First-principles data

| crystal | symmetry | case | measured | functional | remark | result |
|---|---|---|---|---|---|---|
| MnPPd(100) | #129 | t_film = 7.3 Å | - | HSE12s | - | calculated VBM–CBM gap 0.00 eV |
| Ag3Al | #123 | point defect V_Al^{×}, supercell size: 32 atoms | - | DFT (r2SCAN) | - | electronic density of states near the Fermi level (within about 0.4 eV) 0.273 states/eV per atom |
| CuInLa | #189 | - | a = 7.55, c = 4.28 Å (X-ray diffraction) | DFT (r2SCAN) | - | lattice parameter a 7.593 Å; unit-cell edge length c 4.243 Å; density ρ 7.460 g/cm^3; average nearest-neighbor distance 2.937 Å; closest atom–atom distance 2.799 Å |
| AuCa4Pt(001) | #15 | t_film = 5.5 Å | - | DFT-PBEsol | - | workfunction 2.83 eV |
| Ga2Ir3Zn(110) | #123 | t_film = 8.5 Å | - | DFT-PBEsol | - | surface energy 1.92 J/m2 |
| CoGaHfNi | #216 | - | - | DFT-PBEsol | - | electronic density of states near the Fermi level (within about 0.4 eV) 0.797 states/eV per atom; near-E_F spin polarization -1.54 %; highest spin magnetic moment among all atomic sites 0.086 μ_B |
| O3SiZn | #72 | point defect As_Si, 1 out of 8 | - | hybrid DFT (HSE06) | - | calculated largest gap near E_F 2.196 eV; calculated energy of the lowest unoccupied state relative to the highest occupied state 2.196 eV; net spin magnetic moment per cell 1 μ_B; highest spin magnetic moment among all atomic sites 0.201 μ_B |
| MoTa2W4 | #166 | - | - | DFT (r2SCAN) | - | lattice parameter a 4.507 Å; unit-cell edge length c 19.53 Å |
| Ga2MgSe4 | #111 | - | - | DFT (r2SCAN) | - | bulk modulus B_0 44 GPa |
| Br3CsIn(010) | #2 | t_film = 7.5 Å | - | DFT-PBEsol | - | ionization energy 5.70 eV |
| BiGe2HfO8 | - | (100) thin film, t ≈ 10 Å, outermost O atoms replaced with Se | - | vdW-DF2 | doubtful | electronic density of states near the Fermi level (within about 0.2 eV) 0.143 states/eV per atom |
| C40 Si2W | - | point defect Sn_Si, 1 out of 18 | Si2W (hexagonal, P6222): band gap = 0.4 eV (film, thermal gap from intrinsic region above 800 K, metastable phase, sheet resistivity vs temperature) | hybrid DFT (HSE06) | - | calculated largest gap near E_F 0.326 eV; calculated energy of the lowest unoccupied state relative to the highest occupied state 0.326 eV |
| Rb(001) | #139 | t_film = 21.3 Å | Rb (Im-3m): work function = 2.16 eV | HISS | - | workfunction 2.09 eV |
| Ca2Mg4Zn(0001) | #166 | t_film = 22.2 Å | - | vdW-DF2 | - | workfunction 3.84 eV |
| Pd5Zn2Si | Pbam | - | - | DFT (r2SCAN) | - | lattice parameter a 5.417 Å; unit-cell edge length b 10.30 Å; unit-cell edge length c 4.035 Å; density ρ 10.19 g/cm^3; average nearest-neighbor distance 2.492 Å; closest atom–atom distance 2.404 Å |
| trirutile MgO6Ta2 | - | point defect Cd_Ta, 1 out of 8 | - | DFT (LDA) | doubtful: the moment doesn't fit the electron count, so bands are partly filled on this k-mesh | net spin magnetic moment per cell 1.857 μ_B; highest spin magnetic moment among all atomic sites 0.226 μ_B |
| Fe4Rh4Ni5 | P-1 | neutral Rh vacancy, 26-atom cell, from the pure elements | - | MS-PBEl | doubtful: it includes the strain energy of another functional's geometry | energy of formation 1.72 eV |
| C15 Al2Sc | - | point defect Y_Sc, 1 out of 8 | - | DFT (r2SCAN) | - | electronic density of states near the Fermi level (within about 0.4 eV) 0.499 states/eV per atom |
| BiIn4Sb3Sn4 | #156 | - | - | hybrid DFT (HSE06) | doubtful: it includes the strain energy of another functional's geometry | E_form 0.03 eV per atom |
| AgPdZr | #194 | point defect Pd_Zr^{×}, relative to the pure elements, supercell of 36 atoms | - | hybrid DFT (HSE06) | doubtful: it includes the strain energy of another functional's geometry | energy of formation 0.87 eV |
| AuCuGa2La | #67 | - | - | AM05 | - | electronic density of states near the Fermi level (within about 0.4 eV) 0.546 states/eV per atom |
| Ag6Al(001) | #12 | t_film = 18.8 Å | - | LDA (VWN) | - | electronic density of states near the Fermi level (within about 0.2 eV) 0.289 states/eV per atom |
| Fe4ScSi2(001) | #136 | t_film = 7.4 Å | - | DFT (r2SCAN) | - | electronic density of states near the Fermi level (within about 0.2 eV) 0.833 states/eV per atom; near-E_F spin polarization -20.53 %; highest spin magnetic moment among all atomic sites 2.661 μ_B |
| Al5CoCuPt | - | (110) thin film, t ≈ 8 Å, outermost Al atoms replaced with Ni | - | DFT-PBEsol | - | average nearest-neighbor distance 2.388 Å; vertical height h between the lowest and highest atoms 7.111 Å; d_NN between a substituted site and the rest of the film 2.313 Å |